PBE run on Al6Co2Ni (P4/mmm), at p = 4 GPa finished: a-axis length = 4.083 Å, lattice parameter c = 7.880 Å, crystal density = 4.277 g/cc, mean nearest-neighbour (NN) spacing = 2.420 Å, average distance from the Ni site to its 10 nearest neighbors = 2.474 Å
PET-OMat-S (machine-learned potential) run on Mo4NbLu (F-43m) finished: minimum optical phonon frequency ω_min at the Γ point (imaginary modes negative) = 141.5 cm⁻¹
r²SCAN+D3(BJ) run on Na2BaS2 (P-3m1) finished: minimum optical phonon frequency ω_min at the Γ point (imaginary modes negative) = 108.6 cm⁻¹
SevenNet-l3i5 (machine-learned potential) run on LiTaO3 (R-3c), -2.25% uniaxial strain along [1-100], other dimensions held finished: minimum optical phonon frequency ω_min at the Γ point (imaginary modes negative) = -164.3 cm⁻¹
rSCAN run on fluorite MgF2 (Fm-3m), -3% uniaxial strain along [110] finished: ΔE vs. the undeformed cell = 1.545 meV atom⁻¹, σ_uniaxial (tensile > 0) = -1.628 GPa
PBEsol run on PdK2C2 (P-3m1) finished: crystal density = 2.984 g/cc, mean nearest-neighbour (NN) spacing = 2.092 Å, a-axis length = 5.061 Å, lattice parameter c = 5.233 Å, average distance from the K site to its 12 nearest neighbors = 3.345 Å [measured: a = 5.076 Å (4 K, neutron powder diffraction)]
PBE run on AlLu2ScO6 (R3) (remark: doubtful) finished: harmonic mean of the directional hole effective masses = 2.323 m_e
PBE run on TiSSe, 2D sheet, constrained to the ZrSSe lattice (remark: doubtful) finished: ionization potential (IP) = 5.6 eV
vdW-DF-cx run on Hg3Cd5Te8 (Pm), Pm ordering, 54% unlike pairs finished: calculated minimum direct band gap = 0.164 eV
AM05 run on Zn2SrP2 (P-3m1) finished: volume per atom = 20 Å³ per atom
PBE run on AlFeBi2O6 (R3) (remark: not the ground state) finished: highest spin magnetic moment among all atomic sites = 4.134 μB
PBE run on SnSi4Ge5 (R3m) finished: volume per atom = 23 Å³ per atom
PBE run on Ni3CoSi8 (Pmmm), (001) in-plane biaxial strain of -1% finished: ΔE vs. the undeformed cell = 2.482 meV atom⁻¹, mean in-plane normal stress in the tension-positive convention = -2.827 GPa
LDA run on trigonal potassium hexafluorogermanate (remark: doubtful) finished: harmonic mean of the directional hole effective masses = 4.731 m_e
PBEsol run on Ge5SiN8 (R-3m), (10-10) in-plane biaxial strain of +1% finished: volume per atom = 10 Å³ per atom
PET-OMat-S (machine-learned potential) run on GaInN2 (Cm), ε_[001] = -3%, uniaxial finished: volume per atom = 14 Å³ per atom
PET-OMAD-S (machine-learned potential) run on W2CSi (R-3m) finished: minimum optical phonon frequency ω_min at the Γ point (imaginary modes negative) = 92.80 cm⁻¹
r2SCAN run on ZnMgO2 (P3m1) finished: volume per atom = 12 Å³ per atom
SevenNet-l3i5 (machine-learned potential) run on Sn4S7Te (R3m) (remark: without LO-TO splitting) finished: highest optical phonon frequency at Γ = 297 cm⁻¹
SevenNet-0 (machine-learned potential) run on LaYO3 (C2/m), -1% biaxial strain in the (001) plane finished: ΔE vs. the undeformed cell = 2.281 meV atom⁻¹, mean in-plane normal stress in the tension-positive convention = -2.398 GPa
PBEsol run on ZrHfSrBaO6 (R-3m), ε_[1-100] = +2%, uniaxial finished: average electron effective mass = 0.48 m_e
PBEsol run on LuBiAl2O6 (R3) finished: calculated minimum direct band gap = 2.964 eV
PBE run on BiNbLi2O6 (R3), -1.5% biaxial strain in (0001), no Poisson relaxation finished: calculated minimum direct band gap = 1.711 eV
MACE-MPA-0 (machine-learned potential) run on ZrSi4C3Ge2 (P3m1) finished: enthalpy of formation = 0.0 eV/atom